DFT results

- LiScTe2 (lithium scandium telluride) (Pmma, no. 51): PET-MAD-S 1.6 (machine-learned potential) V/N 26.3 A^3/atom
- Ag2 Br1 I1 (P4/mmm, no. 123): DFT-LDA bulk modulus B0 59 GPa
- Mo3 S7 Ta1 Te1 (P3m1, no. 156): DFT-LDA density of states within about 0.4 eV of the Fermi energy 0.227 states/eV per atom
- Al3 As2 Ga3 N4 (P3m1, no. 156): MACE-MPA-0 (machine-learned potential) G_Hill 49.28 GPa, VRH-averaged elastic modulus E 129.4 GPa, single-crystal elastic constant C11 173.8 GPa, single-crystal elastic constant C12 75.50 GPa, single-crystal elastic constant C13 82.96 GPa, single-crystal elastic constant C33 217.8 GPa
- ZrScFe7 (Cm): SevenNet-l3i5 (machine-learned potential) V/N 13.6 A^3/atom
- Mo1 Se4 Ta2 Te2 (P3m1, no. 156), under biaxial strain of +4.5% in the (0001) plane: r2SCAN+rVV10 a-axis length 3.631 Å, unit-cell parameter c 20.34 Å, density ρ 7.360 g/cm³, average nearest-neighbour interatomic distance 2.673 Å, shortest center-to-vertex distance in the Te coordination polyhedron 2.737 Å, largest Te–ligand distance in the first coordination shell 2.739 Å
- C4H5F2NO2 (P21/c, no. 14), pressure: 3 GPa: MACE-MPA-0+D3(BJ) (machine-learned potential) V/N 8.5 A^3/atom; vs measured: C4H5F2NO2 (P21/c) at ambient pressure: volume = 9.49 Å³/atom (293 K, diffraction)
- Ga1 O2 Sb1 Se1 (P4mm, no. 99), under biaxial strain of -0.75% in the (001) plane: HSE06 hybrid DFT computed Eg 1.72 eV
- C4H9PO4Se (Pc, no. 7), pressure: 4 GPa: DFT-LDA computed lowest direct band-gap energy E_dir 3.684 eV
- Cd5 S3 Te2 (Imm2, no. 44): HSE06 hybrid DFT E_form -0.65 eV atom⁻¹
- La2PdNiBi2 (P-6m2), on the lattice of La2PdNiSb2: GGA-PBEsol average nearest-neighbour interatomic distance 2.826 Å, mean distance d_avg of the 3 nearest atoms from the Bi site 2.595 Å
- Pt5Ge (platinum germanide) (C2/m, no. 12): GGA-PBEsol V/N 15.1 A^3/atom